Computed values

PBE run on Pb2ZrNbO6 (P4/mmm, no. 123), under uniaxial strain of -2.25% in the [001] direction, other dimensions fixed finished: DOS near E_F (about ±0.2 eV) = 0.361 states/eV per atom, applied uniaxial stress (σ > 0 for tension) = -7.378 GPa
PBE run on ZrMoSe4 (P-6m2), on the lattice of ZrMoS4 finished: DOS near E_F (about ±0.2 eV) = 0.247 states/eV per atom
AM05 run on TiVCSi (R3m) finished: DOS near E_F (about ±0.2 eV) = 0.810 states/eV per atom, average electron speed at the Fermi level = 2.773 10⁵ m/s
PBE run on CoAu2Ag (Pmm2), +0.5% biaxial strain in the (001) plane finished: DOS near E_F (about ±0.2 eV) = 0.985 states/eV per atom, average electron speed at the Fermi level = 2.906 10⁵ m/s, spin polarization near the Fermi level = -67.70 %, maximum spin magnetic moment on a single atom = 1.838 Bohr magnetons, strain-induced change in total energy = 0.461 meV per atom, mean in-plane stress (negative in compression) = 0.742 GPa
WC run on WMo (Imma, no. 74), under uniaxial strain of +2.4% in the [010] direction, other dimensions fixed finished: DOS near E_F (about ±0.2 eV) = 0.546 states/eV per atom
PW91 run on CoAuGa2Al2 (R-3m, no. 166) finished: DOS near E_F (about ±0.2 eV) = 0.513 states/eV per atom
r²SCAN run on WGeSi (Cmcm, no. 63), (010) plane strained biaxially by +2% (remark: doubtful) finished: DOS near E_F (about ±0.2 eV) = 0.107 states/eV per atom
rev-vdW-DF2 run on VPt2S3Se3 (P3m1, no. 156) finished: DOS near E_F (about ±0.2 eV) = 0.290 states/eV per atom, spin polarization near the Fermi level = 71.65 %, maximum spin magnetic moment on a single atom = 1.268 Bohr magnetons
PBE run on Pd5PbSi (R3m, no. 160), same cell size and shape as Pd5PbGe finished: DOS near E_F (about ±0.2 eV) = 0.521 states/eV per atom
PBEsol run on Fe3Li3Se4 (Cm, no. 8), (001) plane strained biaxially by -4.5% finished: DOS near E_F (about ±0.2 eV) = 0.812 states/eV per atom, spin polarization near the Fermi level = -4.41 %, maximum spin magnetic moment on a single atom = 2.676 Bohr magnetons, strain-induced change in total energy = 18.39 meV per atom, mean in-plane stress (negative in compression) = -3.604 GPa
LDA run on GaSb (I-4m2, no. 119), uniaxially strained by -1.5% along [110] finished: DOS near E_F (about ±0.2 eV) = 0.380 states/eV per atom, average electron speed at the Fermi level = 12.22 10⁵ m/s, applied uniaxial stress (σ > 0 for tension) = -1.840 GPa
optB86b-vdW run on Zn2PbSn (Pm, no. 6), (001) plane strained biaxially by +1% finished: DOS near E_F (about ±0.2 eV) = 0.395 states/eV per atom, average electron speed at the Fermi level = 11.19 10⁵ m/s, strain-induced change in total energy = 1.110 meV per atom, mean in-plane stress (negative in compression) = 0.767 GPa
LAK run on Ta2Co (I4/mcm, no. 140) finished: DOS near E_F (about ±0.2 eV) = 0.828 states/eV per atom
PBE run on rocksalt ZnTe finished: DOS near E_F (about ±0.2 eV) = 0.512 states/eV per atom, average electron speed at the Fermi level = 6.206 10⁵ m/s, modulus of rigidity (Hill average) = 20.04 GPa, E_Hill = 53.52 GPa, energy difference ΔE with respect to the zincblende phase = 295.2 meV per atom, polycrystalline Poisson's ratio ν (Hill average) = 0.335; vs experiment: ZnTe (F-43m): shear modulus 23.5 GPa, Young's modulus 61.1 GPa, Poisson's ratio 0.31
PBEsol run on Li2SnSi (P6_3/mmc, no. 194), external pressure of 2 GPa finished: DOS near E_F (about ±0.2 eV) = 0.366 states/eV per atom
r²SCAN run on Ga4N3As (Pmm2, no. 25) finished: DOS near E_F (about ±0.2 eV) = 0.077 states/eV per atom
PBE run on In3Sb (Pmm2), -3.6% biaxial strain in the (100) plane, other dimensions held (remark: doubtful) finished: DOS near E_F (about ±0.2 eV) = 0.481 states/eV per atom, average electron speed at the Fermi level = 7.755 10⁵ m/s, strain-induced change in total energy = 20.84 meV per atom
PBE run on ScVH2 (Pmmm, no. 47) finished: DOS near E_F (about ±0.2 eV) = 0.592 states/eV per atom
r²SCAN run on MoP (P-6m2), -2.4% biaxial strain in the (0001) plane finished: DOS near E_F (about ±0.2 eV) = 0.335 states/eV per atom, average electron speed at the Fermi level = 6.968 10⁵ m/s, strain-induced change in total energy = 21.71 meV per atom, mean in-plane stress (negative in compression) = -10.31 GPa
PBEsol run on rocksalt ZrS (Fm-3m, no. 225) finished: DOS near E_F (about ±0.2 eV) = 0.713 states/eV per atom, average electron speed at the Fermi level = 7.717 10⁵ m/s
PBE run on Mn4SSeTe2 (R3m, no. 160) (remark: doubtful) finished: DOS near E_F (about ±0.2 eV) = 0.381 states/eV per atom, spin polarization near the Fermi level = -45.93 %
PBE run on PtAg3 (Pm-3m), +2.25% biaxial strain in the (001) plane, other dimensions held finished: DOS near E_F (about ±0.2 eV) = 0.324 states/eV per atom, average electron speed at the Fermi level = 8.794 10⁵ m/s
LDA run on NiFe (Pmmn), -2% biaxial strain in the (001) plane finished: DOS near E_F (about ±0.2 eV) = 0.989 states/eV per atom, average electron speed at the Fermi level = 2.602 10⁵ m/s, spin polarization near the Fermi level = -25.55 %, maximum spin magnetic moment on a single atom = 2.435 Bohr magnetons; vs experiment: unstrained NiFe (alloy, Fm-3m): ordered moment 2.6 μB (for Fe, neutron diffuse scattering)
PBEsol run on AlGaSe2Te (R3m) finished: DOS near E_F (about ±0.2 eV) = 0.254 states/eV per atom
WC run on Li2AgHF2 (P-3m1, no. 164), (0001) plane strained biaxially by +3% (remark: doubtful) finished: DOS near E_F (about ±0.2 eV) = 0.062 states/eV per atom
optB86b-vdW run on VC (Fm-3m, no. 225), same cell size and shape as NbC finished: DOS near E_F (about ±0.2 eV) = 0.810 states/eV per atom, average electron speed at the Fermi level = 3.510 10⁵ m/s, maximum spin magnetic moment on a single atom = 0.000 Bohr magnetons
PBE run on GePb3C4 (R3m, no. 160), external pressure of 15 GPa finished: DOS near E_F (about ±0.2 eV) = 0.155 states/eV per atom
PBEsol run on Ni2AsSb (P-6m2, no. 187), external pressure of 4 GPa finished: DOS near E_F (about ±0.2 eV) = 0.531 states/eV per atom, average electron speed at the Fermi level = 5.771 10⁵ m/s
LDA run on Al3Ti3C4 (P3m1), on the lattice of Hf3Ti3C4 finished: DOS near E_F (about ±0.2 eV) = 0.597 states/eV per atom
WC run on Hf3Ti3C4 (P3m1, no. 156), external pressure of 4 GPa finished: DOS near E_F (about ±0.2 eV) = 0.408 states/eV per atom
RPBE run on SnGe (R3m, no. 160) finished: DOS near E_F (about ±0.2 eV) = 0.155 states/eV per atom
LDA run on WReTe4 (P-6m2, no. 187) finished: DOS near E_F (about ±0.2 eV) = 0.573 states/eV per atom